Calculated properties

## AlGa3Se4F4 (P3m1)
DFT-LDA results
mean electron effective mass: 0.22 m_e

## lithium antimonide (Li3Sb) (Fm-3m), +3% biaxial strain in the (001) plane, other dimensions held
evGW0@PBEsol results
calculated smallest direct gap: 2.822 eV
lab value: Li3Sb (Fm-3m): smallest direct gap 3.1 eV (film, optical)

## NbAu2 (P6/mmm)
optB86b-vdW results
volume: 17.2 Å³/atom
lab value: volume 16.89 Å³/atom (diffraction)

## Hf2S2Se4Zr (C2/m)
optB88-vdW results
remark: doubtful
mean electron effective mass: 0.50 m_e

## Cl2F2KNi (P4/mmm)
r2SCAN meta-GGA results
remark: doubtful
lowest optical phonon at the zone centre (negative if imaginary): 110.2 cm⁻¹

## CaZn5O6 (C222)
BEEF-vdW results
calculated smallest direct gap: 1.443 eV

## MnRu2Sn (Fm-3m)
OFR2 results
remark: not the ground state
volume: 14.6 Å³/atom

## LaO6Sr2Ta (C2/m)
SevenNet-0 (machine-learned potential) results
volume: 15.5 Å³/atom

## CaC2-III (C2/m)
HSE06 hybrid DFT results
calculated smallest direct gap: 4.137 eV

## As3Ga2In4P3 (P3m1), at 1 GPa
HSE06 hybrid DFT results
volume: 24.9 Å³/atom

## Cd2O8Sn3 (C2/m)
r2SCAN meta-GGA results
static dielectric constant: 10.1

## Cl6KRb2Tl (R-3)
WC results
shear modulus (Hill average): 3.98 GPa
Young's modulus (Hill average): 11.13 GPa
transverse speed of sound in a polycrystal: 1.100 km/s
elastic Debye temperature: 117.2 K

## Mg3Pt4Zn (I4/mmm)
HSE12s results
density of states within about 0.2 eV of the Fermi level: 0.181 states/eV per atom

## ClF5FrPt (Cm)
HSE06 hybrid DFT results
remark: doubtful: it relaxed to a cell whose proportions differ from the given one's by over 8%
volume: 22.8 Å³/atom

## Al4Ge2Sc3 (P-62m), on the lattice of Y3Al4Ge2
r2SCAN meta-GGA results
resistivity from phonons at 300 K (in the basal plane): 128.5 μΩ cm
resistivity from phonons at 300 K (along c): 96.98 μΩ cm
electron-phonon coupling constant λ: 0.786
electrons' mean free path at 300 K: 2.314 nm

## alpha-boron, at 10 GPa
AM05 results
calculated band gap: 1.31 eV
lab value: B (β (rhombohedral), R-3m) at ambient pressure: band gap 1.6 eV